Calculated properties

| crystal | space group | case | method | remark | result | measured |
|---|---|---|---|---|---|---|
| tetragonal K5CoSeO2 | P4/mmm | Se-site As, site fraction 1/4 | DFT (r2SCAN) | - | calculated largest energy gap near the Fermi level 0.960 eV; calculated energy gap between occupied and unoccupied states 0.000 eV | - |
| orthorhombic AgCu2PS4 | Pmn2_1 | S-site I (site 2 of 3), site fraction 1/16 | PBEsol+D3(BJ) | doubtful | calculated largest energy gap near the Fermi level 0.277 eV | - |
| Sr-åkermanite (Sr2MgSi2O7) | P-421m | - | hybrid DFT (HSE06) | - | calculated largest energy gap near the Fermi level 6.333 eV; calculated energy gap between occupied and unoccupied states 6.333 eV | optical gap = 7.0 eV (roughly, between 10 K and room temperature, from the excitation spectra of Eu²⁺) |
| trigonal Mo2SSe2Te | P3m1 | neutral vacant S site, calculated in a cell of 24 atoms | hybrid DFT (HSE06) | - | calculated largest energy gap near the Fermi level 0.293 eV; calculated energy gap between occupied and unoccupied states 0.293 eV | - |
| triclinic rubidium manganese iodide RbMnI3 | P-1 | I-site Te (4-fold site), site fraction 1/18 | GW (G0W0@r2SCAN) | doubtful | calculated largest energy gap near the Fermi level 2.465 eV | - |
| triclinic Pb7S5Se2 | P-1 | - | optB88-vdW | - | calculated largest energy gap near the Fermi level 0.436 eV; calculated energy gap between occupied and unoccupied states 0.436 eV | - |
| monoclinic cadmium zinc sulfide Cd5ZnS6 | Pm | neutral vacant S site (site 4 of 6), calculated in a cell of 24 atoms | DFT (LDA) | - | calculated largest energy gap near the Fermi level 1.037 eV; calculated energy gap between occupied and unoccupied states 1.037 eV | - |
| trigonal Ga3AlPAs3 | P3m1 | P-site S, site fraction 1/4 | DFT (PBEsol) | doubtful | calculated largest energy gap near the Fermi level 0.424 eV | - |
| orthorhombic SrCaZnPAs | Cmc2_1 | Zn-site Cd, site fraction 1/6 | hybrid DFT (HSE06) | - | calculated largest energy gap near the Fermi level 1.484 eV; calculated energy gap between occupied and unoccupied states 1.484 eV | - |
| zinc-blende GaP | - | Ga-site Na, Na doping level: 6.25% | hybrid DFT (HSE06) | - | calculated largest energy gap near the Fermi level 2.017 eV; calculated energy gap between occupied and unoccupied states 0.000 eV | GaP (F-43m): band gap = 2.2 eV (p-type) |
| kesterite-type Cu2ZnSnSe4 | - | - | DFT (LDA) | - | calculated largest energy gap near the Fermi level 0.367 eV; calculated energy gap between occupied and unoccupied states 0.036 eV | band gap = 1.0 eV (direct) |
| tetragonal cadmium indium oxide CdIn2O4 | I4_1/amd | Cd-site W, site fraction 1/4 | hybrid DFT (HSE06) | doubtful: the moment doesn't fit the electron count, so bands are partly filled on this k-mesh | calculated largest energy gap near the Fermi level 1.977 eV; calculated energy gap between occupied and unoccupied states 0.000 eV; total spin moment m_s of the cell 2.25 Bohr magnetons; maximum local spin moment 1.563 Bohr magnetons | - |